Calculations on rock-salt HfN [Fm-3m] (+1.8% shear strain between [110] and [001]) with r2SCAN yield a phonon-limited resistivity at 300 K of 15.6 μΩ cm. As measured, unstrained HfN (cubic, Fm-3m) has a resistivity of 33 μΩ cm (298 K). Calculations on tetragonal Cl5Cs4Tl [I4] (+2.4% uniaxial strain along [100], other dimensions held) with PBEsol yield a static permittivity of 11.4. With HSE06, we obtain for hexagonal LiTe2V [P63/mmc] (+1% biaxial strain in the (0001) plane) a calculated band gap of 0.53 eV. With rVV10, we obtain for triclinic Ge3S4Se4Si [P1] a shear modulus (Hill average) of 7.91 GPa, a Young's modulus (Hill average) of 20.65 GPa, a highest zone-centre vibration of the computed cell of 494.1 cm⁻¹, an energy of mixing from SiSSe and GeSSe in the P21/c structure of 0.683 meV/atom and a Poisson's ratio (Hill average) of 0.305. Calculations on tetragonal AgBa2CRu [P4/mmm] with MACE-MPA-0 (machine-learned potential) yield an energy of formation of 0.06 eV/atom. Calculations on tetragonal AuLa2LiO2Te2 [P-4m2] (+0.75% biaxial strain in the (001) plane) with r2SCAN yield a calculated band gap of 1.62 eV. Calculations on orthorhombic Co2Si2TiZr [Imma] with SCAN yield a density of states within about 0.4 eV of the Fermi level of 0.619 states/eV per atom. With r2SCAN, we obtain for monoclinic AlGa3N3P [Pm] (-0.8% uniaxial strain along [100]) a lattice constant a of 5.383 Å, a lattice constant b of 3.325 Å, a lattice constant c of 5.816 Å, a density of 4.932 g/cm³, a mean distance to the nearest neighbour of 1.989 Å and a shortest distance from P to its first shell of neighbours of 2.208 Å. With PBEsol, we obtain for tetragonal GaLaNPd [P4/nmm] a bulk modulus of 125 GPa. With PET-MAD-S 1.6 (machine-learned potential), we obtain for tetragonal BeHgP4Si2 [I-4] a bulk modulus of 89 GPa. Calculations on orthorhombic AlInMgSe4 [Imma] with DD-RSH-CAM yield a calculated band gap of 2.19 eV. With PBEsol, we obtain for TaGe2 [I4/mmm] (on the lattice of MoGe2) a resistivity from phonons at 300 K (in the basal plane) of 7.180 μΩ cm, a resistivity from phonons at 300 K (along c) of 10.15 μΩ cm, an electron-phonon coupling constant λ of 0.225 and an electrons' mean free path at 300 K of 17.23 nm. Experimentally, unstrained TaGe2 (CrSi2 type, P6222) has a resistivity of 35 μΩ cm (298 K). Experimentally, unstrained TaGe2 (P6222) has a resistivity of 70.5 μΩ cm (298 K). With PET-OMat-S (machine-learned potential), we obtain for PdPtSe2 [Pmmm] a volume of 22.4 Å³/atom. With r2SCAN, we obtain for monoclinic AlO4Ta [C2/c] (remark: doubtful) a volume of 9.6 Å³/atom. Experiment gives AlO4Ta (C2/m) a volume of 11.73 Å³/atom (diffraction). Calculations on trigonal In2Mg2S2Se3 [P-3m1] with PET-OMat-S+D3(BJ) (machine-learned potential) yield an energy of formation of -0.94 eV/atom. Calculations on trigonal N5Ta3VZr [P3m1] with MACE-MPA-0 (machine-learned potential) yield a volume of 10.8 Å³/atom. Calculations on tetragonal ordered In0.6Ga0.4N [I-4m2] with r2SCAN yield a lowest optical phonon at the zone centre (negative if imaginary) of 84.71 cm⁻¹, a mean lattice thermal conductivity at 300 K of 67.76 W/(m K), a lattice thermal conductivity across the c axis at 300 K of 79.45 W/(m K) and a mean lattice thermal conductivity at 300 K with a single isotope of each element of 70.89 W/(m K). Calculations on tetragonal AgAlS4Sn [I-4] with LDA yield a calculated band gap of 1.56 eV. Calculations on Na5BiF8 [C2/m] with SevenNet-0 (machine-learned potential) yield an energy of formation of -2.61 eV/atom. With AM05, we obtain for cubic BiIn4Ni4Sb3 [P-43m] a calculated band gap of 0.00 eV. Calculations on monoclinic Al2AsGaInN3 [Cm] with r2SCAN+rVV10 yield a calculated band gap of 0.79 eV. Calculations on L10 AlMn (-2.4% biaxial strain in the (110) plane) with SevenNet-l3i5 (machine-learned potential) yield an energy relative to the unstrained cell of 8.999 meV/atom and a mean in-plane stress, positive in tension of -4.705 GPa. Calculations on trigonal Se [P3121] (+1% uniaxial strain along [0001]) with rev-vdW-DF2 yield a calculated smallest direct gap of 0.463 eV. As measured, unstrained Se (P3221) has a smallest direct gap of 1.95 eV (at an unstated temperature). Calculations on monoclinic Cl2HgO2SnSr [Cm] with HSE12s yield a calculated smallest direct gap of 3.608 eV.